We ran HSE06 on the (110) In2PSb surface (I-42d) (8.8 Å film) and found that its computed electronic band gap is 1.61 eV.

When Cs4RbCuSb2 (R-3m) is calculated with HSE06, the computed electronic band gap is 1.19 eV.

When the (100) KSr2RuO5 surface (Immm) (7.7 Å film) is calculated with HSE06 (remark: not the ground state), the computed electronic band gap is 2.18 eV.

When Hf2Zr3N5 (I4/mmm) is calculated with r2SCAN, the computed electronic band gap is 0.00 eV.

We ran HSE06 on the (101) Co5Ga4Al surface (P4/mmm) (5.6 Å film) and found that its computed electronic band gap is 0.00 eV.

We ran r2SCAN on TbCuGe (P63mc) and found that its computed electronic band gap is 0.00 eV.

When mu-Ta6Fe7 is calculated with PBEsol+DMFT, the computed electronic band gap is 0.00 eV.

When the (001) surface of Sr4CaO5 (I4/m) (5.1 Å film) is calculated with HSE06, the computed electronic band gap is 3.32 eV.

We ran LAK on Ba5S4Te (I4/m) and found that its computed electronic band gap is 2.33 eV.

We ran WC on the (11-20) SrAuAs surface (P-6m2) (4.4 Å film) and found that its computed electronic band gap is 0.67 eV.

We ran HISS+SOC on Al2BPAs2 (P3m1) and found that its computed electronic band gap is 1.35 eV.

We ran HISS on the (010) surface of Cu2SiS3 (Imm2) (10.8 Å film) and found that its computed electronic band gap is 1.81 eV. When bulk Cu2SiS3 (Cc) is measured, the band gap is 2.56 eV (powder).

We ran HSE06 on the (110) Ag4CuAl3 surface (P2/m) (12.3 Å film) and found that its computed electronic band gap is 0.00 eV.

We ran HISS on Au3Al3SeS5 (Cm) and found that its computed electronic band gap is 2.69 eV.

We ran HSE06+D3 on a two-dimensional (2D) nanosheet of 3R-InSe (3 layers) and found that its computed electronic band gap is 1.58 eV. When InSe (layered, R3m) is measured, the band gap is 1.25 eV (few layers, 300 K, photocurrent spectroscopy).

We ran r2SCAN+SOC on the (001) Ta4Nb surface (I4/m) (6.6 Å film) and found that its computed electronic band gap is 0.00 eV.

When the (11-20) VTa2NbC4 surface (R-3m) (4.6 Å film) is calculated with PBEsol, the computed electronic band gap is 0.00 eV.

We ran LDA on the (100) LaAu2GaSn surface (P4/nmm) (4.5 Å film) and found that its computed electronic band gap is 0.00 eV.

We ran HSE06 on the (001) surface of Sc3SeS2 (Immm) (11.1 Å film) and found that its computed electronic band gap is 0.00 eV.

We ran HSE03 on a slab model of the (10-10) surface of MgIn2As2 (about 10 Å thick (on the ordered crystal's own axes), with Ga for the outermost In) and found that its computed electronic band gap is 0.00 eV.

When Ru2Cu3Pt5Al4 (Amm2) is calculated with HSE06, the computed electronic band gap is 0.00 eV.

We ran HSE06 on the (001) BiAlTe3 surface (P21/m) (21.4 Å film) and found that its computed electronic band gap is 0.60 eV.

When In3Bi2SbS6 (Cm) is calculated with RS-DDH, the computed electronic band gap is 1.20 eV.

We ran r2SCAN on the (10-10) Ba2Ag surface (P-3m1) (4.1 Å film) and found that its computed electronic band gap is 0.00 eV.

We ran HSE06@PBE on Cd5S3Se2 (Cm) and found that its computed electronic band gap is 1.63 eV.

When the (100) Sc2Cu2Zn3 surface (C2/m) (8.3 Å film) is calculated with HSE06, the computed electronic band gap is 0.00 eV.

We ran r2SCAN on a (110) film of Ti3WIr2 (about 9 Å thick ({110} on the underlying cubic axes)) and found that its computed electronic band gap is 0.00 eV.

We ran PBEsol on the (110) Y5IrZn4 surface (P4/mmm) (9.9 Å film) and found that its computed electronic band gap is 0.00 eV.

When BiSb5Se4S2Te3 (P1) is calculated with HSE06+D3, the computed electronic band gap is 1.15 eV.

We ran PBEsol on the (101) Hf4CuZn surface (P4/mcc) (7.9 Å film) and found that its computed electronic band gap is 0.00 eV.

When the (010) Sr2Bi2O2S3 surface (C2/m) (5.9 Å film) is calculated with HSE06, the computed electronic band gap is 0.44 eV.

We ran r2SCAN on the (10-11) Zr3O2 surface (R-3c) (9.2 Å film) and found that its computed electronic band gap is 0.00 eV.